DFT results

Na2InAlSe4 [I-4] / PBEsol / electron effective mass 0.22 m_e
Pt7Ru2 [P-31m, No. 162] / HSE06 / density of states within about 0.2 eV of the Fermi level 1.063 states/eV per atom
α-PbO2-type GeO2, (010)-plane biaxial strain: -1% / HSE06 / calculated smallest direct gap 4.253 eV / energy relative to the unstrained cell 3.152 meV/atom / mean in-plane stress, positive in tension -5.114 GPa [experiment: unstrained GeO2 (rutile, P42/mnm): band gap 4.68 eV (10 K, optical absorption)]
Cu2In3Pd2Sn [Pmm2, No. 25] / r²SCAN / density 9.169 g/cm³ / mean distance to the nearest neighbour 2.701 Å / lattice constant a 3.303 Å / lattice constant b 4.252 Å / lattice constant c 10.36 Å
Al3Ir [P63/mmc, No. 194] / PET-MAD-S 1.6 (machine-learned potential) / volume 15.3 Å³/atom
In2LuNi [Cmcm, No. 63] / PBEsol / volume 19.4 Å³/atom
Mo5Ta3 [Imm2, No. 44] / PBEsol / volume 16.1 Å³/atom
Y3NiIn5 [P-62m] / HSE06 / elastic constant C33 120.6 GPa / elastic constant C44 67.94 GPa / Poisson's ratio (Hill average) 0.220 / longitudinal speed of sound in a polycrystal 4.476 km/s / transverse speed of sound in a polycrystal 2.683 km/s / elastic Debye temperature 308.8 K